DFT results

Formula & Symmetry & System & Theory & Remark & Result & observed \\
\hline
HfLiPtTl & F-43m & - & PBEsol & - & elastic constant C44 91.31 GPa; Poisson's ratio (Hill average) 0.312; longitudinal speed of sound in a polycrystal 3.870 km/s; transverse speed of sound in a polycrystal 2.022 km/s; elastic Debye temperature 262.1 K & - \\
Sc$_{2}$Zn$_{2}$Zr & I4/mmm & in the Mg$_{2}$Sc$_{2}$Zr lattice & LDA & - & density of states within about 0.2 eV of the Fermi level 1.082 states/eV per atom & - \\
AuRhVW & Pmmm & - & mBEEF & - & density of states within about 0.2 eV of the Fermi level 0.724 states/eV per atom; mean Fermi velocity 3.800 10⁵ m/s & - \\
Ti4MoCo3 & P4/mmm & - & r2SCAN & - & density of states within about 0.2 eV of the Fermi level 0.904 states/eV per atom & - \\
Ag$_{2}$GaInSe$_{4}$ & I-42m & - & r2SCAN+SOC & - & computed smallest direct gap 0.211 eV & AgGa0.5In0.5Se2 (alloy, I-42d): band gap 1.4 eV (optical transmission edge) \\
AlI$_{6}$Rh & C2 & - & mBEEF & doubtful & mean electron mass 1.16 electron masses & - \\
Al$_{2}$CoCu & P4/mmm & - & HSE06 & doubtful & volume 12.4 Å³ per atom & - \\
Nb$_{2}$PdS$_{4}$Se$_{2}$ & C2/m & - & rVV10 & - & bulk modulus 43 GPa & - \\
AsGaIn$_{4}$P$_{4}$ & I-4m2 & under 1 GPa pressure & PBEsol & without LO-TO splitting & top optical phonon 339 cm⁻¹ & - \\
GeSiSn$_{2}$ & P-4m2 & - & revTPSS & - & energy of formation 0.09 eV per atom & - \\
Cs3In2I5 & C2/m & - & r2SCAN & - & volume 51.7 Å³ per atom & - \\
GeNiSc & P6$_{3}$mc & - & PBEsol+DMFT & - & largest lasting moment of a d shell in the paramagnet 0.096 μB; largest instantaneous moment of a d shell 1.013 μB; mass enhancement of the quasiparticles 1.184 & - \\
Br$_{3}$Y & C2/m & - & r2SCAN & - & computed smallest direct gap 4.135 eV & - \\
Ge$_{3}$S$_{8}$Si & P1 & - & rVV10 & - & volume 24.2 Å³ per atom & - \\
Al$_{2}$TaZn & I-4m2 & - & r2SCAN+rVV10 & - & energy of formation -0.21 eV per atom & - \\
Ge$_{2}$Mo$_{3}$SiTi$_{3}$ & P-62m & uniaxial strain ε = +2% along [0001] & r2SCAN & without LO-TO splitting & top optical phonon 446 cm⁻¹ & - \\
Na2MoBr6 & R-3 & -1.5% uniaxial strain along [11-20] & HSE06 & - & largest spin moment on one atom 1.661 μB & - \\
PdPt$_{3}$Zn$_{4}$ & P4/mmm & - & WC & - & energy of formation -0.68 eV per atom & - \\
Co$_{2}$NiTa & P4/mmm & in the TaRh$_{2}$Ni lattice & r2SCAN+SOC & - & net moment 0.23 μB per atom & - \\
Al$_{4}$La & I4/mmm & in the Mg$_{4}$La lattice & LDA & - & density of states within about 0.2 eV of the Fermi level 0.639 states/eV per atom & - \\
NbO$_{4}$Sc & C2/c & - & HSE06 & doubtful: it includes the strain energy of another functional's geometry & energy of formation -3.19 eV per atom & - \\
hexagonal FeGe & P6/mmm & - & r2SCAN & - & volume 14.8 Å³ per atom & FeGe (P213): volume 12.89 Å³/atom (diffraction) \\
wolframite-type MgMoO4 & P2/c & - & PBEsol & - & computed smallest direct gap 2.623 eV & MgMoO4 (C2/m): optical gap 4.97 eV (the energy at which the edge's Urbach tails converge, from 100 to 500 K, by optical absorption, on a single crystal) \\
CdHgSTe & Pmm2 & - & PBEsol & without LO-TO splitting & top optical phonon 259 cm⁻¹ & - \\
MoS$_{3}$TaTe & P3m1 & (0001) plane strained biaxially by -2% & r2SCAN+D3(BJ) & - & strain normal to the (0001) plane 0.879 % & - \\
RbK2InCl4 & P2/m & - & LDA & doubtful: it includes the strain energy of another functional's geometry & energy of formation -1.78 eV per atom & - \\
BiSc$_{3}$Se$_{4}$Te$_{2}$ & Cm & - & vdW-DF2 & - & hole mass (harmonic mean over directions) 0.655 m_e & - \\
Bi$_{4}$S$_{3}$SeTe$_{2}$ & Pm & - & HSE06+D3(BJ) & - & mean electron mass 0.16 electron masses & - \\
Gd1 Ge2 Mg1 Pt1 & I$\bar{4}$m2 & - & PBEsol+SOC & - & density of states within about 0.2 eV of the Fermi level 0.327 states/eV per atom; largest spin moment on one atom 6.732 μB; largest orbital moment on one atom, in size 0.091 μB & - \\
BiCuO$_{8}$W$_{2}$ & P1 & (001) plane strained biaxially by +0.5% & r2SCAN & - & volume 13.4 Å³ per atom & unstrained BiCuO8W2 (P1): volume 13.12 Å³/atom (diffraction) \\
GaY4N5 & Imm2 & - & r2SCAN & - & lowest optical phonon at the zone centre (negative if imaginary) 80.62 cm⁻¹; mean electronic relative permittivity 6.160; long-wavelength refractive index (mean over directions) 2.482 & - \\
Zr2S2SeTe & P3m1 & - & rev-vdW-DF2 & - & bulk modulus 35 GPa & - \\